We ran PBE on F_O (next to 2 Si and 1 Ti) in orthorhombic O4SiTi [Cmmm] (dopant: F, 12.5%) and found that its computed largest eigenvalue gap in the neighborhood of the Fermi level is 1.602 eV and its computed energy gap between occupied and unoccupied states is 0.000 eV.
We ran mBJ on neutral Ga_Zn in rhombohedral AlGaO4Zn [R3m] (periodic cell with 28 atoms) and found that its computed largest eigenvalue gap in the neighborhood of the Fermi level is 3.402 eV and its computed energy gap between occupied and unoccupied states is 0.000 eV.
When neutral S_Te in rhombohedral O6STe [R-3] (periodic cell with 32 atoms) is calculated with HSE06@PBE, the computed largest eigenvalue gap in the neighborhood of the Fermi level is 1.987 eV and the computed energy gap between occupied and unoccupied states is 1.987 eV.
When I substituting for Te (site 1 of 3) in WMoSeTe3 [P3m1] (1 in 12) is calculated with rev-vdW-DF2, the computed largest eigenvalue gap in the neighborhood of the Fermi level is 0.436 eV and the computed energy gap between occupied and unoccupied states is 0.000 eV.
When neutral V_In (next to 1 In and 3 S) in hexagonal ordered InSe0.5S0.5 [P-6m2] (periodic cell with 32 atoms) is calculated with PBE+D3(BJ) (remark: doubtful: the moment doesn't fit the electron count, so bands are partly filled on this k-mesh), the computed largest eigenvalue gap in the neighborhood of the Fermi level is 0.298 eV and the computed energy gap between occupied and unoccupied states is 0.000 eV.
We ran HSE06 on neutral V_Sn in orthorhombic Br3Cl3Rb2Sn [Fmm2] (periodic cell with 36 atoms) and found that its computed largest eigenvalue gap in the neighborhood of the Fermi level is 2.295 eV and its computed energy gap between occupied and unoccupied states is 2.295 eV. In the lab, undoped Br3Cl3Rb2Sn (alloy, Fm-3m) shows an optical gap of 3.14 eV (diffuse reflectance).
We ran PBEsol on Pt_Na in rhombohedral F2HNa [R-3m] (1/8 substitution) and found that its computed largest eigenvalue gap in the neighborhood of the Fermi level is 1.126 eV and its computed energy gap between occupied and unoccupied states is 1.126 eV.
When P_O (site 3 of 5) in coesite (O2Si) (1/16 substitution) is calculated with PBE0@PBE (remark: doubtful), the computed largest eigenvalue gap in the neighborhood of the Fermi level is 3.021 eV. In experiments on undoped O2Si (phase not stated), the band gap is 9.0 eV (300 K).
When neutral V_Sc in rhombohedral ordered Sc0.5Al0.5N [R3m] (periodic cell with 28 atoms) is calculated with SCAN, the computed largest eigenvalue gap in the neighborhood of the Fermi level is 1.668 eV and the computed energy gap between occupied and unoccupied states is 0.965 eV.
When Ba3TiMoO8 [R3m] is calculated with revPBE, the computed largest eigenvalue gap in the neighborhood of the Fermi level is 2.830 eV and the computed energy gap between occupied and unoccupied states is 2.830 eV.
When rhombohedral Ag2Cl6Re [R-3] is calculated with HSE06 (remark: doubtful), the computed largest eigenvalue gap in the neighborhood of the Fermi level is 2.066 eV, the computed energy gap between occupied and unoccupied states is 2.066 eV and the largest local spin magnetic moment μ_spin is 1.873 μB.
When neutral In_Al (site 2 of 2) in monoclinic Al2In3N6Sc [Cm] (periodic cell with 36 atoms) is calculated with PBE, the computed largest eigenvalue gap in the neighborhood of the Fermi level is 1.213 eV and the computed energy gap between occupied and unoccupied states is 1.213 eV.
When trigonal ordered CdS0.5Se0.5 [P3m1] is calculated with HSE06@PBE, the computed largest eigenvalue gap in the neighborhood of the Fermi level is 1.453 eV and the computed energy gap between occupied and unoccupied states is 1.453 eV.
When a neutral N vacancy (next to 1 Al and 3 In) in InAlN2 [P3m1] (36-atom cell) is calculated with LAK, the computed largest eigenvalue gap in the neighborhood of the Fermi level is 2.211 eV and the computed energy gap between occupied and unoccupied states is 0.000 eV. In experiments on Al0.5In0.5N (alloy, wurtzite, P63mc), the optical gap is 2.56 eV (film, sputtered on sapphire, degenerate n-type 10^20-10^21 cm-3, Burstein-Moss shifted).
When monoclinic Nb2O8ScY [P2] is calculated with HSE06, the computed largest eigenvalue gap in the neighborhood of the Fermi level is 4.936 eV and the computed energy gap between occupied and unoccupied states is 4.936 eV.
We ran PBE+D3 on a neutral Ge-on-C antisite in Ge2CO2 [I-4m2] (25-atom cell) and found that its computed largest eigenvalue gap in the neighborhood of the Fermi level is 0.380 eV and its computed energy gap between occupied and unoccupied states is 0.380 eV.